{"formula": "sodium silver gold bromide (Na8AgAuBr6)", "sg": "Immm", "xc": "PET-OMAD-S (machine-learned potential)", "lowest optical phonon at the zone centre (negative if imaginary) [cm⁻¹]": -34.29}
{"formula": "calcium scandium copper germanide (CaScCu2Ge2)", "sg": "P-3m1", "xc": "r2SCAN meta-GGA", "lattice constant a [Å]": 4.215, "lattice constant c [Å]": 7.113, "density [g/cm³]": 5.422, "mean distance to the nearest neighbour [Å]": 2.620}
{"formula": "SrCF", "sg": "C2/m", "case": "-3% biaxial strain in the (001) plane", "xc": "DFT (PBEsol)", "energy relative to the unstrained cell [meV/atom]": 10.92, "mean in-plane stress, positive in tension [GPa]": -3.318}
{"formula": "TlRbLa2O4", "sg": "P-6m2", "xc": "HSE06 hybrid DFT", "calculated smallest direct gap [eV]": 3.098}
{"formula": "Hf2Zr5C3N4", "sg": "R3m", "case": "at 4 GPa", "xc": "DFT (PBEsol)", "density of states within about 0.4 eV of the Fermi level [states/eV per atom]": 0.241}
{"formula": "spinel trisilicon tetranitride", "case": "uniaxial [110] strain of +1.6%, laterally clamped", "xc": "LAK", "calculated smallest direct gap [eV]": 4.213, "lab value": "unstrained Si3N4 (Fd-3m): band gap 4.85 eV (powder, soft X-ray emission and absorption)"}
{"formula": "Rh-Pt-Ni compound Rh5PtNi4", "sg": "P3m1", "case": "uniaxial [0001] strain of -1.2%", "xc": "r2SCAN meta-GGA", "remark": "doubtful", "volume [Å³ per atom]": 12.9}
{"formula": "hexagonal tungstic oxide", "sg": "P6/mmm", "case": "[1-100]–[0001] shear strain: +1.12%", "xc": "evGW0@PBEsol", "calculated smallest direct gap [eV]": 2.356, "lab value": "unstrained WO3 (P21/c): smallest direct gap 3.5 eV (direct optical gap, photoelectrochemical)"}
{"formula": "Mg-Sn compound Mg7Sn", "sg": "Fm-3m", "case": "+3% biaxial strain parallel to (001)", "xc": "r2SCAN meta-GGA", "density of states within about 0.2 eV of the Fermi level [states/eV per atom]": 0.382, "energy relative to the unstrained cell [meV/atom]": 6.955, "mean in-plane stress, positive in tension [GPa]": 1.285}
{"formula": "Ga3B3As4Sb2", "sg": "P3m1", "xc": "r2SCAN meta-GGA", "volume [Å³ per atom]": 19.9}
{"formula": "Ba-Zn-Bi compound BaZn2Bi2", "sg": "I4/mmm", "case": "uniaxial [110] strain of +1.5%", "xc": "MACE-MPA-0 (machine-learned potential)", "volume [Å³ per atom]": 29.2}
{"formula": "InAlSb2", "sg": "R3m", "case": "+1% biaxial strain in the (0001) plane", "xc": "DFT (PBEsol)", "remark": "without LO-TO splitting", "top optical phonon [cm⁻¹]": 305}
{"formula": "MgSc2CSn", "sg": "P4/mmm", "xc": "DFT (PBEsol)", "elastic constant C33 [GPa]": 185.4, "elastic constant C44 [GPa]": 79.79, "Poisson's ratio (Hill average)": 0.173, "longitudinal speed of sound in a polycrystal [km/s]": 6.723, "transverse speed of sound in a polycrystal [km/s]": 4.226, "elastic Debye temperature [K]": 531.5}
{"formula": "Au2NiSn", "sg": "P4/mmm", "xc": "DFT (PBEsol)", "bulk modulus [GPa]": 134}
{"formula": "PbH3BCl5NSi", "sg": "P21/m", "xc": "DFT-LDA", "hole mass (harmonic mean over directions) [m_e]": 3.280}
{"formula": "ScTaN2O", "sg": "P4mm", "xc": "WC", "energy of formation [eV per atom]": -2.03}